1. HfTi3Si4 (Pmn21), -1.5% biaxial strain in the (001) plane: GGA-PBEsol computed energy gap 0.00 eV
2. tetragonal LuBa2Cu3O6 (P4/mmm), under biaxial strain of -2.4% in the (001) plane, other dimensions fixed: r2SCAN meta-GGA mean nearest-neighbour distance 2.028 Å, shortest Ba–neighbor distance in the first coordination shell 2.693 Å, longest center-to-vertex distance in the Ba coordination polyhedron 2.912 Å
3. In2PAs (R3m), +3% uniaxial strain along [11-20], other dimensions held: LAK E_strained − E_unstrained 7.685 meV per atom, uniaxial normal stress (compression negative) 2.929 GPa
4. rhombohedral Zr4S7Se (R3m): GGA-PBE volume 24.3 Å³ per atom
5. B5P2As2Sb (I-4m2): GFN1-xTB (tight binding) compression modulus 153 GPa
6. monoclinic In3Ga3N4Sb2 (Cm), biaxially strained by -3% in the (100) plane: MACE-MPA-0 (machine-learned potential) volume 18.2 Å³ per atom
7. rhombohedral ZrNb3C4 (R-3m), biaxially strained by +3% in the (0001) plane: GGA-PBE strain along the (0001) plane normal -1.901 %
8. SnSi2O6 (C2), +2% uniaxial strain along [001]: GGA-PBE computed minimum vertical band gap 3.582 eV
9. zinc-blende CdO, biaxially strained by +1.5% in the (001) plane: DFT-LDA (remark: without LO-TO splitting) ω_max(Γ) 361 cm^-1; vs experiment: unstrained CdO (rocksalt, Fm-3m): highest zone-centre phonon = 262 cm⁻¹ (infrared measurements)
10. rhombohedral CdZnS2 (R3m), -2.4% strain applied along the [0001] axis: PET-OMat-S (machine-learned potential) volume 22.9 Å³ per atom
11. rhombohedral PbSi4C5 (R3m), biaxially strained by -3.6% in the (0001) plane: GFN1-xTB (tight binding) me* 0.74 mₑ
12. ZrSnS4, two-dimensional (2D) nanosheet: AM05 CBM depth below vacuum 6.22 eV
13. orthorhombic InAlPSb (Pmm2): GGA-PBEsol (remark: without LO-TO splitting) ω_max(Γ) 366 cm^-1
14. orthorhombic MnFeCo2Ni4 (Pmm2), +0.5% strain applied along the [001] axis: MEAM (force field) E_strained − E_unstrained 0.145 meV per atom, uniaxial normal stress (compression negative) 0.834 GPa
15. MgCdHf2O6 (R3), +3.38% shear strain between [0001] and [11-20]: GLLB-SC computed minimum vertical band gap 6.326 eV
16. orthorhombic ZnSb (Pbca), -1% strain applied along the [100] axis: r2SCAN+rVV10 E_strained − E_unstrained 0.655 meV per atom, uniaxial normal stress (compression negative) -0.877 GPa